optB86b-vdW predicts that Mg2V4CN (P-3m1) has a D(E) averaged from about 0.2 eV below to about 0.2 eV above E$_F$ of 0.613 states/eV per atom.

PBEsol gives La4Mg3Ga (R-3m) (+1.5% uniaxial strain along [1-100]) a D(E) averaged from about 0.2 eV below to about 0.2 eV above E$_F$ of 1.019 states/eV per atom, a strain-induced change in total energy of 1.197 meV atom⁻¹ and a stress along the uniaxial loading direction (positive for tension) of 0.846 GPa.

r2SCAN gives YCo$_4$Ga (F-43m) (-1% uniaxial strain along [001]) a D(E) averaged from about 0.2 eV below to about 0.2 eV above E$_F$ of 1.035 states/eV per atom, a spin polarization P close to the Fermi level of -47.15 %, a maximum local spin moment of 1.826 Bohr magnetons, a strain-induced change in total energy of -0.860 meV atom⁻¹ and a stress along the uniaxial loading direction (positive for tension) of 1.310 GPa. In experiments on unstrained YCo4Ga (alloy, P6/mmm), the ordered moment is 0.7 μB (for Co, 2 K, powder neutron diffraction).

BLYP predicts that BaGaSiF (P4/nmm) (on the lattice of BaAlSiF) (remark: doubtful) has a D(E) averaged from about 0.2 eV below to about 0.2 eV above E$_F$ of 0.121 states/eV per atom.

HSE06 gives YZr$_3$N$_4$ (Pm-3m) a D(E) averaged from about 0.2 eV below to about 0.2 eV above E$_F$ of 0.211 states/eV per atom.

MS2 predicts that α-ThSi2-type lanthanum digermanide (+1.5% uniaxial strain along [001]) (remark: doubtful) has a D(E) averaged from about 0.2 eV below to about 0.2 eV above E$_F$ of 0.352 states/eV per atom.

r2SCAN predicts that W5TiAl2 (P-4m2) has a D(E) averaged from about 0.2 eV below to about 0.2 eV above E$_F$ of 0.448 states/eV per atom.

PBEsol gives YIrGa$_5$ (P4/mmm) a D(E) averaged from about 0.2 eV below to about 0.2 eV above E$_F$ of 0.278 states/eV per atom, a G$_{Hill}$ of 50.41 GPa, a Young's modulus (Voigt–Reuss–Hill average) of 129.8 GPa, a single-crystal elastic constant C11 of 184.1 GPa, a single-crystal elastic constant C12 of 43.88 GPa and a single-crystal elastic constant C13 of 71.93 GPa.

SOGGA predicts that ZrAgAl (P-6m2) (+1.5% uniaxial strain along [0001]) has a D(E) averaged from about 0.2 eV below to about 0.2 eV above E$_F$ of 0.671 states/eV per atom, a mean carrier speed at the Fermi energy of 3.706 10⁵ m/s, a strain-induced change in total energy of 0.630 meV atom⁻¹ and a stress along the uniaxial loading direction (positive for tension) of 1.268 GPa.

LDA+SOC gives Ga (gallium) (Cmcm) (at 3 GPa) a D(E) averaged from about 0.2 eV below to about 0.2 eV above E$_F$ of 0.363 states/eV per atom and a mean carrier speed at the Fermi energy of 14.77 10⁵ m/s.

M11-L gives V$_3$Mo (Fm-3m) a D(E) averaged from about 0.2 eV below to about 0.2 eV above E$_F$ of 1.377 states/eV per atom and a mean carrier speed at the Fermi energy of 4.148 10⁵ m/s.

HSE06 predicts that CaIrGaZn (R3m) has a D(E) averaged from about 0.2 eV below to about 0.2 eV above E$_F$ of 0.463 states/eV per atom and a mean carrier speed at the Fermi energy of 5.537 10⁵ m/s.